Ruddlesden-Popper Ba2SnO4 (I4/mmm), -1.5% biaxial strain in the (001) plane by PET-OMat-S (machine-learned potential) → atomic volume 16.8 A^3/atom; vs experiment: unstrained Ba2SnO4 (I4/mmm): volume 16.17 Å³/atom (diffraction)
Ta3NbN4O4 (Cm), +1% biaxial strain in the (001) plane by DFT-r2SCAN → atomic volume 13.7 A^3/atom
Pt$_2$Pd$_2$Fe$_3$Mn (P4mm), ε_[001] = -2.4%, uniaxial by PET-OMat-S (machine-learned potential) → atomic volume 14.1 A^3/atom
MgTe (Fm-3m), -1% uniaxial strain along [111] by PET-OMAD-S+D3(BJ) (machine-learned potential) → atomic volume 24.4 A^3/atom; vs experiment: unstrained MgTe (P63mc): volume 33.00 Å³/atom (diffraction)
stannite Cu2CdSnSe4 (I-42m) by DFT-PBE → atomic volume 25.4 A^3/atom; vs experiment: volume 24.26 Å³/atom (diffraction)
Al$_3$ScO$_6$ (Cm) by DFT-PBEsol → atomic volume 10.3 A^3/atom
δ′-Ti2N (I41/amd), -2.4% biaxial strain in the (001) plane by revTPSS → atomic volume 12.1 A^3/atom; vs experiment: unstrained Ti2N (I41/amd): volume 12.58 Å³/atom (diffraction)
Li2ScTaS4 (P2/m), -3% uniaxial strain along [010] by PET-MAD-S 1.6 (machine-learned potential) → atomic volume 16.5 A^3/atom